Simulation summary

orthorhombic caesium germanium iodide (CsGeI3) (Pnma) by HSE06@PBE → calculated smallest valence-to-conduction band gap at the same k-point 3.035 eV [experiment: CsGeI3 (R3m): band gap 1.6 eV]
tetragonal bilayer calcium ruthenate (Ca3Ru2O7) (I4/mmm) by SevenNet-0 (machine-learned potential) → modulus of rigidity (Hill average) 38.50 GPa, Young's modulus (Voigt–Reuss–Hill average) 106.5 GPa, second-order elastic constant C11 189.1 GPa, second-order elastic constant C12 122.3 GPa, second-order elastic constant C13 129.8 GPa, second-order elastic constant C33 235.4 GPa
tetragonal In2S2Te (I4/mmm) by DFT (PBE) → enthalpy of formation -0.04 eV per atom
Na2CuGe2O6 (P21/c) by PBE+U+D3(BJ) (remark: doubtful) → directionally averaged hole effective mass (harmonic mean) 8.059 m_0
tetragonal ordered Ba0.5Ca0.5TiO3 (P4/mmm) by DFT (PBEsol) → second-order elastic constant C33 334.1 GPa, second-order elastic constant C44 89.06 GPa, ν (Hill average) 0.264, polycrystalline longitudinal sound velocity 7.902 km s⁻¹, transverse sound velocity v_t of the polycrystalline aggregate 4.477 km s⁻¹, Debye temperature from elastic constants 647.4 K
CuBi2ScSe5 (P3m1) by rVV10 (remark: doubtful: it includes the strain energy of another functional's geometry) → enthalpy of formation -0.61 eV per atom
cubic CdIn2 (Fm-3m), at the lattice parameters of AuIn2 by DFT (r2SCAN) → density of states within about 0.2 eV of the Fermi energy 0.333 states/eV per atom, Fermi velocity averaged over the Fermi surface 13.56 10⁵ m/s
trigonal ordered In0.5Ga0.5As (P3m1), ε_biax = -1% in the (0001) plane by DFT (PBEsol) → volume 25.6 Å^3/atom
monoclinic ordered VTa0.5Nb0.5O4 (C2/m), ε_biax = +3% in the (100) plane by DFT (LDA) → magnetic moment 0.31 Bohr magnetons per atom
V2PtNiSi2 (R3m) by DFT (LDA) → density of states within about 0.2 eV of the Fermi energy 1.017 states/eV per atom, near-E_F spin polarization 75.62 %, maximum spin magnetic moment on a single atom 1.028 Bohr magnetons
hexagonal ordered Ge1.5Si1.5N4 (P-6), ε_biax = +1% in the (0001) plane by MS2 (remark: doubtful) → directionally averaged hole effective mass (harmonic mean) 3.045 m_0
antifluorite dimagnesium stannide by PET-OMAD-S (machine-learned potential) (remark: without LO-TO splitting) → highest optical phonon frequency at Γ 211 cm⁻¹ [experiment: highest zone-centre phonon 221 cm⁻¹ (antifluorite, ceramic, 300 K, Raman spectroscopy)]
rhombohedral ordered K0.5Li0.5TaO3 (R32), at a pressure of 4 GPa by HSE06@PBE → calculated smallest valence-to-conduction band gap at the same k-point 4.506 eV
marcasite-type OsAs2 by DFT (PBE) → volume 17.5 Å^3/atom [experiment: volume 16.82 Å³/atom (diffraction)]
tetragonal Sn2FeNbO6 (P4/mmm) by DFT (LDA) → density of states within about 0.2 eV of the Fermi energy 0.340 states/eV per atom, near-E_F spin polarization -62.06 %, maximum spin magnetic moment on a single atom 2.136 Bohr magnetons
HfAs (Fm-3m) by DFT (r2SCAN) → second-order elastic constant C44 39.21 GPa, ν (Hill average) 0.285, polycrystalline longitudinal sound velocity 4.620 km s⁻¹, transverse sound velocity v_t of the polycrystalline aggregate 2.535 km s⁻¹, Debye temperature from elastic constants 312.1 K
elemental silicon-III by DFT (LDA) (remark: doubtful) → Debye temperature from elastic constants 607.0 K [experiment: Debye temperature 517 K (polycrystal, calorimetric, low-temperature heat capacity)]
tetragonal ordered Na0.4Li0.6F (I4/mmm), ε_biax = +1.5% in the (001) plane by DFT (PBE) → conduction-band effective mass 0.75 m_0
trigonal HfTi2W3N6 (P3m1), ε_biax = +1% in the (0001) plane by DFT (r2SCAN) → (0001) out-of-plane strain -0.559 %
tetragonal Al3As2Sb (I-4m2), at the lattice parameters of Ga3As2Sb by DFT (PBEsol) → second-order elastic constant C33 98.56 GPa, second-order elastic constant C44 45.00 GPa, ν (Hill average) 0.284, polycrystalline longitudinal sound velocity 5.403 km s⁻¹, transverse sound velocity v_t of the polycrystalline aggregate 2.969 km s⁻¹, Debye temperature from elastic constants 338.9 K
trigonal Ga3PAs2 (P3m1) by PBE+D3(BJ) → calculated smallest valence-to-conduction band gap at the same k-point 0.525 eV
Rb2CdSnIBr5 (Pmmm) by revPBE+D3(BJ) → density of states within about 0.2 eV of the Fermi energy 0.021 states/eV per atom
sinoite (disilicon dinitride oxide), ε_biax = +3% in the (100) plane by GW (G0W0@PBE) → calculated smallest valence-to-conduction band gap at the same k-point 6.665 eV
cubic europium titanium oxide, ε_biax = -2.4% in the (110) plane by SevenNet-0 (machine-learned potential) → volume 11.8 Å^3/atom [experiment: unstrained EuTiO3 (Pm-3m): volume 11.91 Å³/atom (diffraction)]
hexagonal Si2CGe (P-6m2), at a pressure of 2 GPa by GFN1-xTB (tight binding) (remark: doubtful: it relaxed to a cell whose proportions differ from the given one's by over 8%) → volume 22.8 Å^3/atom
Be3Mn (Pm-3m) by DFT (r2SCAN) → lowest optical-branch frequency at the BZ center (negative for an imaginary mode) 474.9 cm⁻¹
tetragonal ordered W0.5Mo0.5Co3 (P4/mmm) by PET-OMat-S (machine-learned potential) → modulus of rigidity (Hill average) 123.8 GPa, Young's modulus (Voigt–Reuss–Hill average) 318.4 GPa, second-order elastic constant C11 360.5 GPa, second-order elastic constant C12 191.5 GPa, second-order elastic constant C13 190.4 GPa, second-order elastic constant C33 359.5 GPa
monoclinic HfNbV2O8 (C2/m), non-spin-polarized by DFT (PBEsol) (remark: doubtful: it includes the strain energy of another functional's geometry) → energy relative to the ferromagnetically initialized configuration 295.5 meV per V atom
orthorhombic Pb3SnS4 (Cmmm) by DFT (PBE) → volume 26.6 Å^3/atom
Ru4GeSi (P-6m2) by AM05 (remark: doubtful: it includes the strain energy of another functional's geometry) → enthalpy of formation -0.05 eV per atom
LiH (Fm-3m), -2.4% biaxial strain in the (111) plane by PBE+D2 → ΔE vs. the undeformed cell 4.047 meV atom⁻¹, direction-averaged in-plane stress σ_ip (positive for tension) -3.979 GPa
BaCa2PAs (P4mm), +0.8% biaxial strain in the (100) plane by DFT (PBE) → volume 37.2 Å^3/atom